Calculated properties

| crystal | symmetry | theory | calculated band gap [eV] | experiment |
|---|---|---|---|---|
| barium calcium carbide BaCa11C24 | Pm, #6 | r²SCANh | 3.39 | - |
| Hg30GdLiSe8S24 | Cm, #8 | HSE06 hybrid DFT | 0.64 | - |
| TaZr3Ca23RbO32 | Cm, #8 | r²SCAN0 | 6.52 | - |
| N8O16P8BrF47 | Amm2, #38 | HSE06+D3 | 2.83 | - |
| Al3BN4 | Cm, #8 | r²SCAN+rVV10 | 4.50 | - |
| 2H-NbLiS2 | - | r²SCAN+rVV10 | 0.81 | - |
| ZrBaGe3O9 | P-6c2, #188 | HSE06 hybrid DFT | 5.56 | - |
| Th2CsTe2S | P-3m1, #164 | r2SCAN meta-GGA | 0.00 | - |
| MoPt2P7F24 | R3m, #160 | HSE06 hybrid DFT | 1.91 | - |
| Al2SbAs | P-4m2, #115 | DD-r²SCANH with spin-orbit coupling | 1.63 | - |
| ZrMo2O8 (zirconium molybdate) | C2, #5 | G0W0 with spin-orbit coupling | 3.25 | - |
| GePH | R3m, #160 | HSE06+D3 | 1.84 | - |
| LaNbO4 | Cmc21 | DD-r²SCANH with spin-orbit coupling | 5.07 | LaNbO4 (C2/c): optical gap = 4.35 eV (from a fit that allows for excitons, at an unstated temperature, by diffuse reflectance, on a powder) |
| ScB2C | Pbam, #55 | r2SCAN meta-GGA | 0.00 | - |
| Na2GaAlS4 | I-42m | HSE06 hybrid DFT | 4.05 | - |
| 2H delafossite silver aluminum oxide | - | HSE06 hybrid DFT | 2.88 | AgAlO2 (Pna21): band gap = 2.8 eV (powder) |